First-principles data

crystal & symmetry & method & remark & result & experiment \\
\hline
Ti$_6$VSb & No. 38 & r2SCAN meta-GGA & - & relative change in magnetic moment per unit volumetric strain, (dM/M)/(dV/V) 1.64; bulk modulus under hydrostatic loading 109 GPa & - \\
Tb2O3 & Ia-3 & r2SCAN shifted to the HSE06 gap & 4f levels left out & static refractive index n(0) 1.91; high-frequency dielectric constant ε$_∞$ 3.65; n(589 nm) 1.94; Abbe number (ν$_d$) 43; direct optical absorption onset E$_{onset}$ at 1 μm⁻¹ 5.48 eV; calculated absorption onset relative to the band gap 0.05 eV & refractive index = 1.94 (ceramic), electronic permittivity = 4.5 (cubic C-type) \\
La$_3$PdGe$_3$ & No. 44 & r2SCAN meta-GGA & metallic, and in good metals electrons carry most of the heat & K/G 2.51; longitudinal speed of sound 3.96 km s⁻¹; shear wave velocity 2.02 km s⁻¹; mean sound velocity v$_m$ 2.26 km s⁻¹; Debye characteristic temperature 229 K; minimum lattice thermal conductivity 0.51 W/(m·K) & - \\
Mg$_2$MnSc$_3$S$_8$ & No. 12 & r2SCAN meta-GGA & - & electron effective mass m$_n$* (density of states) 0.98 m_0; effective density of states in the conduction band at 300 K 2.4e+19 per cm³; energy of the next same-spin conduction band above the lowest conduction band 1.81 eV; energy distance to the bottom of the conduction band of opposite spin 1.10 eV; hole effective mass 1.5 m_0; hole density-of-states effective mass 1.3 m_0 & - \\
Ca2Pd2Cu4P5 & I4/mmm & r2SCAN meta-GGA & - & imaginary part of the interband dielectric function at 3 eV 12; imaginary part of the interband dielectric function at 5 eV 8.5 & - \\
Na$_3$YSc$_2$Te$_6$ & No. 12 & r2SCAN shifted to the HSE06 gap with spin–orbit coupling & - & n(589 nm, E ⊥ ab) 2.83; n (E ∥ b, λ = 589 nm) 3.48; n$_a$(589 nm) 3.48 & - \\
Cs2K2HgBi2 & R-3m & r2SCAN with spin–orbit coupling & - & valence-band spin splitting 0.00 meV; spin-splitting coefficient α$_{VB}$ 0.00 eV Å; conduction-band spin splitting 0.00 meV; spin-splitting coefficient α for conduction electrons 0.00 eV Å & - \\
Pb$_2$Hg$_4$O(NO$_3$)$_6$ & No. 227 & r2SCAN meta-GGA & - & N 2p orbital occupancy per atom 1.8; VBM-referenced center of mass of the occupied N 2p partial DOS -7.35 eV; O 2p orbital occupancy per atom 4.5; VBM-referenced center of mass of the occupied O 2p partial DOS -2.86 eV & - \\
Cs$_2$LiPuI$_5$ & No. 36 & r2SCAN+U & - & average Bader charge of Cs 0.83 e; average Bader charge of Li 0.90 e; average Bader charge of Pu 1.43 e; average Bader charge of I -0.80 e & - \\
Pd$_3$AgGa$_2$ & No. 123 & r2SCAN meta-GGA & - & bandwidth of hyperbolic dispersion 0.00 eV; mean imaginary part of the interband dielectric function from 800 to 2500 nm 21 & - \\
Cu2O(SO4) & Pnnm & r2SCAN+U & - & ΔE$_f$ -1.14 eV atom⁻¹ & Cu2O(SO4) (C2/m): formation enthalpy = -917 kJ/mol, or -1.188 eV/atom (powder, 298.15 K, HCl solution calorimetry) \\
Y$_2$Au$_4$Zn$_3$ & No. 64 & r2SCAN meta-GGA & - & worst-axis resistivity scaling figure of merit ρ$_0$ × λ 20.9 ×10⁻¹⁶ Ω m² & - \\